Simulation summary

| Crystal | Space group | System | measured | Method | Result |
|---|---|---|---|---|---|
| SrMoF6 | I4/m | +1% uniaxial strain along [110] | - | r2SCAN | magnetic moment per atom 0.2 μB per atom |
| TaNbNi6 | Cmmm | - | - | PBEsol | volume per atom 12 A^3/atom |
| Ba4Hf3SnO12 | #123 | - | - | PBEsol | low-frequency dielectric constant 38 |
| VPt | P4/mmm | +3% biaxial strain in the (100) plane | - | PBEsol | lowest zone-centre optic mode frequency (negative when imaginary) 144.5 cm⁻¹ |
| scheelite-type ZrGeO4 | - | -1.5% biaxial strain in the (001) plane | - | r2SCAN | calculated minimum direct energy gap 4.974 eV |
| Sc3GaAl2N6 | #164 | - | - | PBEsol | hole effective mass mh* harmonically averaged over directions 0.637 m_0; Hill-averaged shear modulus GH 138.7 GPa; Young's modulus (Voigt–Reuss–Hill average) 346.0 GPa; elastic tensor component C11 457.6 GPa; elastic tensor component C12 132.0 GPa |
| Bi2O2S | #58 | at 4 GPa | Bi2O2S (Pnnm): a = 3.874 Å (X-ray diffraction, on the paper's own axes) | r2SCAN | unit-cell edge length a 3.797 angstrom; b lattice parameter 11.82 angstrom; c-axis length 3.797 angstrom; theoretical density 9.399 g/cm³; average distance from each atom to its closest neighbor 2.460 angstrom; distance from sulfur to the closest atom in its first coordination shell 3.163 angstrom |
| Lu2Zr2Se7 | Fd-3m | - | - | LDA | ΔHf -1.3 eV/atom |